Calculated properties

PbBrI, nanosheet
functional: PBEsol
frequency of the lowest Γ-point optical mode (negative values denote imaginary frequencies): 63.03 cm^-1

Na2HCl [P4/mbm]
functional: PBE
harmonic mean of the directional hole effective masses: 1.103 m_0
C11: 50.71 GPa
C12: 4.81 GPa
C13: -1.40 GPa
C33: 82.23 GPa

monoclinic Al2InSc2N5 [C2/m]
functional: r2SCAN
remark: doubtful
harmonic mean of the directional hole effective masses: 0.702 m_0

Cu3Au-type Ni3Pt
functional: LDA (VWN)
DOS near EF (about ±0.2 eV): 1.751 states/eV per atom
average Fermi velocity: 2.428 10⁵ m/s
spin polarisation of the electronic states near the Fermi level: -62.03 %
maximum local spin moment: 0.690 μ_B

WMoN2 [Pmc21]
functional: PBEsol
lattice parameter a: 2.837 angstrom
lattice parameter b: 4.933 angstrom
lattice constant c: 5.672 angstrom
calculated density: 12.88 g/cm^3
avg. NN distance rNN: 2.146 angstrom
shortest W–X distance (X in the first shell): 2.139 angstrom

monoclinic SnAl4O8 [C2/m], under biaxial strain of -0.75% in the (001) plane
functional: rigid-ion Morse (force field)
cell volume per atom: 10.1 Å^3/atom

2H-SiC
functional: GFN1-xTB (tight binding)
remark: doubtful: it includes the strain energy of another functional's geometry
ΔE (vs. R3m phase): 33.18 meV/atom

SnGeBi4Te8, nanosheet, +2.4% in-plane biaxial strain
functional: SevenNet-l3i5 (machine-learned potential)
energy difference ΔE with respect to the unstrained lattice: 5.958 meV/atom
mean normal membrane stress (tension positive): 1.586 N/m

cubic SbO [Pm-3m]
functional: LDA
cell volume per atom: 16.0 Å^3/atom

α-Ga2O3 [R-3c], +1.5% uniaxial strain along [1-100]
functional: r2SCAN+rVV10
computed Eg: 3.31 eV
expt.: unstrained Ga2O3 (α, corundum, R-3c): band gap 5.1 eV

wurtzite AlAs, at the lattice parameters of GaAs
functional: LDA
computed smallest direct gap: 1.816 eV
expt.: unstrained AlAs (F-43m): smallest direct gap 3.02 eV (at room temperature)

tetragonal WSeO6 [P4mm]
functional: PBE
cell volume per atom: 14.1 Å^3/atom

TlYS2 [R-3m]
functional: GLLB-SC
conduction-band effective mass: 0.96 m_0

orthorhombic Sn2AuNi5 [Amm2]
functional: PBE
DOS near EF (about ±0.2 eV): 0.598 states/eV per atom

tetragonal AlZr [P4/mmm], uniaxially strained by +1.6% along [001]
functional: EAM (force field)
energy difference ΔE with respect to the unstrained lattice: 0.410 meV/atom
uniaxial tensile stress (negative in compression): 0.416 GPa

trigonal YTiO3 [P3m1], at p = 20 GPa
functional: LAK
magnetic moment: 0.20 μB/atom
expt.: YTiO3 (phase not stated) at ambient pressure: saturation moment per atom 0.168 μB (single crystal, 4.2 K)